In the lab, Si0.5Ge0.5 (alloy, amorphous) shows an optical gap of 1.43 eV (film, hydrogenated a-Si,Ge:H, about 50 at.% Ge, magnetron sputtered, Tauc plot). Calculations on wurtzite Si<sub>0.5</sub>Ge<sub>0.5</sub> (P6<sub>3</sub>mc, no. 186) with HSE06@PBE yield a calculated band gap of 0.97 eV.
With PBE0, we obtain for CsLaSeTe (Pmm2, no. 25) a calculated band gap of 3.33 eV.
With SevenNet-0 (machine-learned potential), we obtain for SSbTh (P4/nmm, no. 129) a formation energy of -1.39 eV/atom.
Calculations on Ru2NiSi6 (I4/mmm) (on the lattice of Co2NiSi6) with r²SCAN yield a mean distance to the nearest neighbour of 2.288 Å and a mean distance from the Ru site to its 8 nearest neighbours of 2.334 Å.
Calculations on NiRu (P4/mmm, no. 123) (same cell size and shape as NiCu) with LDA yield a net magnetic moment of 0.00 μB/atom.
With PBE+U, we obtain for Sr4CrO6 (C2/c) a lattice constant a of 9.735 Å, a lattice constant b of 9.724 Å, a lattice constant c of 6.954 Å and a β of the conventional cell of 90.00 °.
Calculations on ordered Zr<sub>0.5</sub>Hf<sub>0.5</sub>O<sub>2</sub> (I-4m2, no. 119) (-1.5% (001) biaxial strain) with PBE yield a calculated smallest direct gap of 4.461 eV.
Calculations on a two-dimensional structure of ordered In<sub>0.5</sub>Ga<sub>0.5</sub>S (same cell size and shape as InGaSe<sub>2</sub>) with HSE06 yield a calculated band gap of 1.86 eV.
Experimentally, unstrained TaB2 (P6/mmm) has a volume of 8.81 Å³/atom (diffraction). With PBE, we obtain for AlB2-type tantalum diboride (P6/mmm, no. 191) (-0.75% (0001) biaxial strain) a volume of 9.1 Å³/atom.
Calculations on CdGeIn<sub>2</sub>O<sub>6</sub> (P-6m2, no. 187) (at a pressure of 15 GPa) with PW91 yield a calculated band gap of 0.00 eV.
With rSCAN, we obtain for BeSO4 (I-4) a calculated smallest direct gap of 8.062 eV.
Calculations on LaPt<sub>3</sub>Zn<sub>2</sub> (Cmmm, no. 65) (-0.8% axial strain in the [010] direction) with PBE yield a volume of 18.6 Å³/atom.
With HSE06, we obtain for Sn3HfO8 (Cmmm) (on the lattice of Sn3GeO8) a calculated smallest direct gap of 3.984 eV.
Calculations on AlAs<sub>3</sub>GaIn (Imm2, no. 44) with PET-OMAD-S (machine-learned potential) (remark: without LO-TO splitting) yield a highest zone-center phonon frequency of 352 cm-1.
Calculations on GeSi<sub>2</sub> (C2/m, no. 12) (-3% (001) biaxial strain) with SevenNet-0 (machine-learned potential) yield an energy relative to the unstrained cell of 17.95 meV/atom and a mean in-plane stress, positive in tension of -4.547 GPa.
Calculations on AlAsNi<sub>2</sub> (Pmc2<sub>1</sub>, no. 26) (-3% (010) biaxial strain) with PBE yield a longest distance from Al to its first shell of neighbours of 2.530 Å and a strain normal to the (010) plane of 4.252 %.
Experimentally, unstrained Ca3WO6 (P21/c) has a band gap of 3.6 eV (powder, diffuse reflectance). Calculations on tricalcium tungstate (Ca<sub>3</sub>WO<sub>6</sub>) (R-3, no. 148) (+2% biaxial (0001) strain at constant perpendicular cell length) with PBEsol yield a calculated band gap of 3.31 eV.
Calculations on C<sub>3</sub>Si (R3m, no. 160) with PBE yield a density of 3.253 g/cm³, a mean distance to the nearest neighbour of 1.648 Å, a lattice constant a of 2.838 Å, a lattice constant c of 14.08 Å and a mean distance from the C site to its 4 nearest neighbours of 1.723 Å.
With optB88-vdW, we obtain for GeSc<sub>2</sub>Te<sub>4</sub> (R3m, no. 160) a formation energy of -0.93 eV/atom.
In the lab, unstrained Se (trigonal, P3121) shows a highest zone-centre phonon of 237 cm⁻¹ (A1 Raman). Calculations on t-selenium (-3% axial strain in the [1-100] direction) with PET-OMAD-S+D3(BJ) (machine-learned potential) (remark: without LO-TO splitting) yield a highest zone-center phonon frequency of 251 cm-1.
In the lab, CaGa2P2 (hexagonal, P63/mmc) shows a density of 3.853 g/cm³ (single crystal, 200 K, X-ray density). Calculations on CaGa2P2 (R-3m) with PBE yield a density of 3.734 g/cm³, a mean distance to the nearest neighbour of 2.547 Å, a lattice constant a of 3.879 Å, a lattice constant c of 24.72 Å and a mean distance from the P site to its 3 nearest neighbours of 2.451 Å.
With PBE, we obtain for Li4SbTaO6 (C2) a lattice constant a of 5.473 Å, a lattice constant b of 9.709 Å, a lattice constant c of 5.219 Å, a density of 5.379 g/cm³, a mean distance to the nearest neighbour of 2.071 Å and a β of the conventional cell of 108.3 °.
Calculations on a sheet of GeS (+1% biaxial strain in its plane) with PBEsol+D3(BJ) (remark: doubtful: it relaxed to a cell whose proportions differ from the given one's by over 8%) yield an electron affinity of 3.38 eV.
When MgO (periclase, Fm-3m) is measured, the density is 3.56 g/cm³. With PBEsol, we obtain for MgO (F-43m) a density of 2.802 g/cm³, a mean distance to the nearest neighbour of 1.980 Å, a lattice constant a of 4.572 Å and a mean distance from the Mg site to its 4 nearest neighbours of 1.980 Å.